Crystal & Space group & Method & Remark & Result & experiment \\
\hline
lime (CaO) & - & r²SCAN0 & - & unit cell dimension a 4.779 Å & a = 4.81 Å (cubic, powder, 298 K, X-ray diffraction) \\
marcasite-type OsP$_{2}$ & - & r²SCAN+D3 & - & unit cell dimension a 5.085 Å; unit-cell edge length b 5.889 Å; lattice parameter c 2.926 Å & a = 5.084, b = 5.874, c = 2.904 Å (120 K, diffraction, on the paper's own axes) \\
Hf3Ge2 & P4/mbm & HSE06 & - & unit cell dimension a 7.122 Å; lattice parameter c 3.717 Å & a = 7.06, c = 3.72 Å (U3Si2 type) \\
alpha-Na$_{3}$PS$_{4}$ & - & PBE0 & - & unit cell dimension a 6.967 Å; lattice parameter c 7.114 Å & a = 6.952, c = 7.076 Å (tetragonal) \\
PrPt & Pnma, no. 62 & optB86b-vdW & - & unit cell dimension a 7.345 Å; unit-cell edge length b 4.610 Å; lattice parameter c 5.728 Å & - \\
filled skutterudite LaFe$_{4}$Sb$_{12}$ & - & r2SCAN & - & unit cell dimension a 9.173 Å & a = 9.14 Å (powder, X-ray diffraction) \\
scheelite-type CaMoO$_{4}$ & - & rVV10 & - & unit cell dimension a 5.258 Å; lattice parameter c 11.457 Å & a = 5.226, c = 11.43 Å (scheelite, 298 K, X-ray diffraction) \\
rock-salt YSb & Fm$\bar{3}$m, no. 225 & revPBE+D3 & - & unit cell dimension a 6.098 Å & a = 6.165 Å (diffraction) \\
monoclinic NiP$_{2}$ & - & PBE+D3 & D3 may have made this false & unit cell dimension a 6.280 Å; unit-cell edge length b 5.578 Å; lattice parameter c 5.587 Å; lattice parameter β 119.92 ° & a = 6.374, b = 5.616, c = 5.629 Å (single crystal, 100 K, single-crystal X-ray diffraction, on the paper's own axes) \\
CsCl-type HfCo & - & r2SCAN & - & unit cell dimension a 3.169 Å & a = 3.165 Å (primitive cubic, powder, mechanically alloyed) \\
cubic vacancy-ordered double perovskite Rb$_{2}$TeI$_{6}$ & - & PBE0 & - & unit cell dimension a 11.816 Å & - \\
rock-salt SrSe & Fm$\bar{3}$m, no. 225 & r²SCAN+rVV10 & - & unit cell dimension a 6.242 Å & a = 6.23 Å (cF8) \\